DFT (PBEsol) gives BaLa$_2$ZrO$_6$(001) in P2$_1$/c, no. 14 (d$_{slab}$ = 9.0 Å) an electron affinity of 1.75 eV.

DFT (PBEsol) gives theta-Al2Cu in I4/mcm a lattice constant a of 5.996 Å, a lattice constant c of 4.833 Å, a density of 4.492 g/cm³, a mean distance to the nearest neighbour of 2.511 Å and a shortest distance between two atoms of 2.416 Å. Experimentally, it has a = 6.06 Å (C16) and a density of 4.35 g/cm³.

revPBE gives TiNbGe$_2$Si$_2$(100) in C2, no. 5 (d$_{slab}$ = 8.5 Å) a work function of 3.96 eV.

PET-MAD-S 1.6 (machine-learned potential) gives Li$_4$BaP$_2$ in I4$_1$/amd, no. 141 a volume of 25.2 Å³/atom.

DFT (PBEsol) predicts that Cl substituting for S in CdZnSSe in Pmm2 (1 in 8) has a lattice constant a of 4.056 Å, a lattice constant b of 4.076 Å, a lattice constant c of 5.815 Å, a mean distance from the doped site to its 4 nearest neighbours of 2.692 Å and a change in volume per atom of 2.217 %.

RPBE+D3 gives WZ InP(10-10) (d$_{slab}$ = 3.6 Å) a calculated band gap of 1.87 eV. Experiment gives InP (P63mc) a band gap of 1.42 eV (nanostructure, 300 K, photoluminescence).

DFT (PBE) predicts that WGeSi(110) in I4mm, no. 107 (d$_{slab}$ = 11.6 Å) has a density of states at the Fermi level of 0.698 states/eV per atom.

r²SCAN+D3(BJ) predicts that Sb6SSe4Te4 in Cm has a mean spacing of the layers of 9.967 Å.

DFT-LDA predicts that SnGe$_2$N$_4$(010) in P2$_1$/m, no. 11 (d$_{slab}$ = 4.8 Å) has a surface energy of 2.21 J/m2.

DFT (PBEsol) gives aluminum on the ruthenium site (Al$_\text{Ru}$) in LaSc$_2$RuO$_6$ in R3, no. 146 (1-in-4 replacement) a substitution energy of -5.96 eV.

DFT (PBEsol) predicts that the (10-10) surface of MgAl in R-3m (8.8 Å film) has a density of states within about 0.2 eV of the Fermi level of 0.434 states/eV per atom.

r2SCAN meta-GGA predicts that SnPbGe$_6$Te$_8$ in Cm, no. 8 has a mean distance from Sn to its 6 nearest neighbours of 3.195 Å and a mean distance from Pb to its 6 nearest neighbours of 3.249 Å.

r²SCAN0 predicts that ferroelectric orthorhombic ZrO$_2$(100) (d$_{slab}$ = 7.9 Å) has a calculated band gap of 6.20 eV. Measurements on bulk ZrO2 (phase not stated) find a band gap of 5.8 eV (indirect).

r2SCAN meta-GGA predicts that scandium on the niobium site (Sc$_\text{Nb}$) in Hf$_3$Nb$_2$Al$_3$ in P6$_3$/mcm, no. 193 (12.5% Sc-doped) has a density of states within about 0.4 eV of the Fermi level of 0.698 states/eV per atom.

HSE06 hybrid DFT gives a neutral Se vacancy (site 2 of 4) in InGa3Se4 in P3m1 (32-atom cell) (remark: doubtful) a calculated widest gap near the Fermi level of 0.683 eV.

r2SCAN meta-GGA predicts that InGaAlSb$_2$As in Pm, no. 6 has an energy of mixing from InGaAlAs3 and InGaAlSb3 in the Pm structure of 35.44 meV/atom.

DFT (PBEsol) gives zincblende Si$_{0.5}$Ge$_{0.5}$(110) (film thickness: 6.0 Å, termination: H) (remark: doubtful: it includes the strain energy of another functional's geometry) a surface energy relative to the bulk and H2 molecules of 0.248 J/m².

DFT (PBE) gives a neutral S vacancy in a sheet of AsSbSTe2 (under +1.5% of biaxial strain in its plane, 35-atom cell) (remark: doubtful) an electron affinity of 4.89 eV.

PBEsol+D3(BJ) gives antifluorite Mg$_2$Sn(111) in Fm-3m, no. 225 (d$_{slab}$ = 11.7 Å) a calculated band gap of 0.20 eV. When bulk Mg2Sn (antifluorite, Fm-3m) is measured, the band gap is 0.21 eV (298 K).

DFT (PBEsol) predicts that a neutral tin-site vacancy (V$_\text{Sn}$) in Pb$_2$SnSe$_3$ in P-3m1, no. 164 (24-atom supercell, elemental reference states) has a defect formation energy of 1.60 eV.

B3LYP gives ordered Cs$_{0.25}$K$_{0.75}$F in Pm-3m, no. 221 (remark: doubtful: it includes the strain energy of another functional's geometry) an energy of mixing from CsF and KF in the Fm-3m structure of 52.38 meV/atom.

rVV10 gives ordered W$_{0.75}$Mo$_{0.25}$Se$_{1.75}$Te$_{0.25}$ in Cm, no. 8 a lattice constant a of 27.36 Å, a lattice constant b of 3.384 Å and a lattice constant c of 5.852 Å.

DFT-LDA gives Ta$_3$CN$_2$(010) in Amm2, no. 38 (d$_{slab}$ = 18.3 Å) (remark: doubtful: it includes the strain energy of another functional's geometry) a surface energy of 3.80 J/m2.

r²SCAN+rVV10 gives a two-dimensional (2D) nanosheet of SnHfO$_3$ in R-3, no. 148 (1-layer-thick film) a cleavage energy of 0.24 J/m2.

DFT (PBEsol) predicts that CoNiB(010) in Ima2, no. 46 (d$_{slab}$ = 4.9 Å) has a density of states within about 0.2 eV of the Fermi level of 1.047 states/eV per atom, a spin polarisation near the Fermi level of -36.06 % and a largest spin moment on one atom of 1.154 μB.

r2SCAN meta-GGA gives a two-dimensional (2D) nanosheet of PdNb$_2$S$_6$ a work function of 5.73 eV.

DFT-LDA gives potassium on the barium site (K$_\text{Ba}$) in rhombohedral Ba$_2$BiTaO$_6$ (1-in-6 replacement) (remark: doubtful) a net spin moment of the cell of 0.002 μB and a largest spin moment on one atom of 0.000 μB.

MS2 predicts that a neutral germanium-site vacancy (V$_\text{Ge}$) (site 2 of 2) in ordered Si$_{0.5}$Ge$_{2.5}$N$_4$ in I-4, no. 82 (cell size N$_{atoms}$ = 28) has a net spin moment of the cell of 4.001 μB and a largest spin moment on one atom of 0.543 μB.

DFT-LDA gives vanadium on the titanium site in Hf$_3$ZrTi$_2$N$_6$ in P-1, no. 2 (1-in-4 replacement) (remark: doubtful) a net spin moment of the cell of 0.842 μB.

DFT (PBEsol) predicts that neutral interstitial indium (In$_\text{i}$) in chalcopyrite CuInSe$_2$ in I-42d, no. 122 (cell size N$_{atoms}$ = 32) has a largest shift of a host atom of 1.158 Å.

DFT (PBEsol) gives ordered Cd$_{0.8}$Zn$_{0.2}$S$_{0.6}$Se$_{0.4}$(100) in Imm2, no. 44 (d$_{slab}$ = 6.2 Å) a mean distance to the nearest neighbour of 2.431 Å, a distance between the film's outermost nuclei of 4.702 Å and a shortest distance between two atoms of 2.252 Å.

DFT (PBE) predicts that Na3LiC2O6 in Cm (remark: doubtful) has a hole mass (harmonic mean over directions) of 2.973 m_e.